{"compound": "Mg2Zr3O8", "space_group": "P63mc, #186", "method": "r²SCANh", "calculated band gap [eV]": 5.55}
{"compound": "YGa3N4", "space_group": "Cm, #8", "method": "HSE06", "calculated band gap [eV]": 2.52}
{"compound": "Mg2Ti3O8", "space_group": "P63mc, #186", "method": "r²SCANh", "calculated band gap [eV]": 4.11}
{"compound": "In2BiSe", "space_group": "P21/c, #14", "method": "HSE06", "remark": "without spin-orbit coupling", "calculated band gap [eV]": 0.06}
{"compound": "ZrTi3Sn4O12", "space_group": "I4mm, #107", "method": "HSE06", "calculated band gap [eV]": 2.50}
{"compound": "ErBiO3", "space_group": "R3c, #161", "method": "HSE06", "remark": "4f levels left out", "calculated band gap [eV]": 4.44}
{"compound": "La3AlO6", "space_group": "Cmc21, #36", "method": "HSE06", "calculated band gap [eV]": 5.80}
{"compound": "Ca3MnO4", "space_group": "C2/m, #12", "method": "HSE06", "calculated band gap [eV]": 4.38}
{"compound": "TlCaAsO4·6H2O", "space_group": "Pmn21, #31", "method": "an optimally tuned hybrid with spin-orbit coupling", "calculated band gap [eV]": 7.18}
{"compound": "KSbO3 (potassium metaantimonate)", "space_group": "R-3, #148", "method": "HSE06+D3", "calculated band gap [eV]": 4.91}
{"compound": "CaDyScSe4", "space_group": "Pnma", "method": "HSE06", "remark": "4f levels left out", "calculated band gap [eV]": 1.79}
{"compound": "KNiAsO4", "space_group": "R-3, #148", "method": "r²SCAN+U", "calculated band gap [eV]": 3.75}
{"compound": "Na6Tl3In", "space_group": "P21/m, #11", "method": "r²SCAN", "calculated band gap [eV]": 0.00}
{"compound": "Sr3P4", "space_group": "Fdd2, #43", "method": "HSE06", "calculated band gap [eV]": 1.56}
{"compound": "Ag2BeGeO4", "space_group": "Pc, #7", "method": "HSE06", "calculated band gap [eV]": 2.31}
{"compound": "KNi2Ga9", "space_group": "P6/mmm, #191", "method": "r²SCAN", "calculated band gap [eV]": 0.00}
{"compound": "CuIn5Se4S4", "space_group": "C2, #5", "method": "HSE06", "calculated band gap [eV]": 1.52, "expt.": "CuIn5Se4S4 (phase not stated): band gap 1.3 eV (film, spray-pyrolysed)"}
{"compound": "Sr3(BO3)As", "space_group": "P63/mmc, #194", "method": "HSE06", "calculated band gap [eV]": 2.78}
{"compound": "Ni2CrO2(BO3)", "space_group": "Pbam, #55", "method": "r²SCAN+U", "calculated band gap [eV]": 3.09}
{"compound": "LaBO3 (lanthanum orthoborate)", "space_group": "R-3c, #167", "method": "G0W0 with spin-orbit coupling", "calculated band gap [eV]": 7.10}
{"compound": "IrSb2", "space_group": "P21/c, #14", "method": "r²SCAN+rVV10", "calculated band gap [eV]": 0.59, "expt.": "band gap 0.98 eV (polycrystal, from high-temperature transport measurements)"}
{"compound": "Sr(SH)Br", "space_group": "P63mc, #186", "method": "an optimally tuned hybrid with spin-orbit coupling", "calculated band gap [eV]": 6.43}
{"compound": "Sm4Ni3Rh", "space_group": "Pmm2", "method": "r²SCAN", "remark": "4f levels left out", "calculated band gap [eV]": 0.00}
{"compound": "PbCuAsO4", "space_group": "P-1, #2", "method": "HSEsol", "calculated band gap [eV]": 3.38}
{"compound": "CuPt-ordered GaAlAs2", "space_group": "R3m, #160", "method": "HSE06+D3", "calculated band gap [eV]": 1.93}
{"compound": "RbZn(SO4)Cl", "space_group": "P21/c, #14", "method": "HSE06", "calculated band gap [eV]": 6.56}
{"compound": "Sn2TeS", "space_group": "P21/m, #11", "method": "HSE06 with spin-orbit coupling", "calculated band gap [eV]": 0.76}
{"compound": "LaAgOSe", "space_group": "P4/nmm, #129", "method": "HSE06", "calculated band gap [eV]": 2.17}
{"compound": "Ag2TeS2", "space_group": "C2/m, #12", "method": "r²SCAN+rVV10", "calculated band gap [eV]": 0.00}
{"compound": "Dy6Ni2Ga", "space_group": "Immm, #71", "method": "r²SCAN", "remark": "4f levels left out", "calculated band gap [eV]": 0.00}
{"compound": "CaMnTe2", "space_group": "P-4m2, #115", "method": "r²SCAN", "calculated band gap [eV]": 2.40}
{"compound": "TbZnSbO", "space_group": "P4/nmm, #129", "method": "HSE06", "remark": "4f levels left out", "calculated band gap [eV]": 0.84}